W (Fd-3m, cubic) by WC => density of states N(E) averaged over approximately E_F ± 0.2 eV 1.407 states/eV per atom
SmIr3B (Pm-3m, cubic) by SevenNet-l3i5 (machine-learned potential) => Hill-averaged shear modulus G_H 56.80 GPa, polycrystalline Young's modulus (Hill) 155.7 GPa, second-order elastic constant C11 314.5 GPa, second-order elastic constant C12 142.8 GPa, second-order elastic constant C44 42.83 GPa, Poisson's ratio (Hill) 0.370
WFe3 (P4/mmm, tetragonal) by MACE-MPA-0 (machine-learned potential) => heat of formation 0.07 eV atom⁻¹
Mn2GeSe4 (I-42m, tetragonal) by PBEsol+DMFT => maximum PM-phase persistent d-shell moment 4.701 Bohr magnetons, highest instantaneous on-site magnetic moment of the d electrons 4.733 Bohr magnetons
Au2CuPbTe4 (I-42m, tetragonal) by r2SCAN+SOC => heat of formation -0.08 eV atom⁻¹
Al2P4N3As3 (Amm2, orthorhombic), on the lattice of Al2B4N3As3 by BEEF-vdW => density of states N(E) averaged over approximately E_F ± 0.4 eV 0.326 states/eV per atom
SiNH6F (R3m) by DD-RSH-CAM => calculated E_g 9.33 eV
LiSn2Cl5 (P1) by LDA (remark: doubtful: it includes the strain energy of another functional's geometry) => heat of formation -1.34 eV atom⁻¹
Ni6N (P-31m, trigonal) by RPA@PBEsol (remark: doubtful: it includes the strain energy of another functional's geometry) => heat of formation 0.08 eV atom⁻¹
C28H18N2O2 (P2_1/c, monoclinic), at 1.5 GPa by r2SCAN+D4 => calculated smallest direct gap 0.426 eV [experimental value: C28H18N2O2 (P21/c): optical gap = 1.7 eV (film, UV-vis absorption edge)]
MoPt2S4Te2 (C2/m, monoclinic) by HSE06 => magnetic moment per atom 0.22 μB/atom
RuAl2 (I4/mmm, tetragonal) by HSE06 => mean atomic volume 13.6 Å³/atom
UPdSb2 (P4/nmm) by MS0 (remark: not the ground state) => mean atomic volume 22.2 Å³/atom
Rb3CoH6 (Fm-3m, cubic), -1.2% biaxial strain in the (111) plane by r2SCAN => onset of the high-absorption region (α ≥ 10/μm) 4.421 eV, reflectance at 589 nm 10.22 %, optical constant n at 589 nm 1.940, Im(ñ) at 589 nm 0.000, optical constant n at 193 nm 1.371, Im(ñ) at 193 nm 0.789
TaNbSbO7F (Amm2) by r2SCAN => heat of formation -2.64 eV atom⁻¹
Mn2CoMg (F-43m, cubic) by PBEsol (remark: not the ground state) => density of states N(E) averaged over approximately E_F ± 0.2 eV 0.741 states/eV per atom, average band velocity magnitude at E_F 1.573 10⁵ m/s, electron spin polarization in an energy window around E_F 16.78 %, Hill-averaged shear modulus G_H 26.91 GPa, polycrystalline Young's modulus (Hill) 75.46 GPa, second-order elastic constant C11 138.7 GPa
KNiO6I (P312, trigonal), -1.2% uniaxial strain along [0001] by HSE06 => mean transverse normal strain 0.087 %
Fe2Au6Ni (C2/m) by PBEsol => mean atomic volume 15.2 Å³/atom
Al7N5P2 (R3m) by PET-OMat-S (machine-learned potential) => lowest q = 0 optical phonon frequency ν_opt (minus sign if imaginary) 70.12 cm⁻¹
MnPd4 (P-1, triclinic), +1% uniaxial strain along [010] by PBEsol => density of states N(E) averaged over approximately E_F ± 0.4 eV 1.088 states/eV per atom, largest local magnetic moment (spin contribution) 3.815 Bohr magnetons, strain-induced change in total energy 0.765 meV per atom, uniaxial stress σ (positive in tension) 1.733 GPa
HfZr2S3Se3 (Cm, monoclinic) by HSE03 => calculated smallest direct gap 1.435 eV
Mg2Zn2S3Te (Pmmm) by WC => calculated E_g 0.00 eV
YSO (Cm, monoclinic) by SCAN+rVV10 (remark: doubtful: it includes the strain energy of another functional's geometry) => heat of formation -2.64 eV atom⁻¹
V7Cr6 (R-3m, rhombohedral) by MACE-MPA-0 (machine-learned potential) => mean atomic volume 12.8 Å³/atom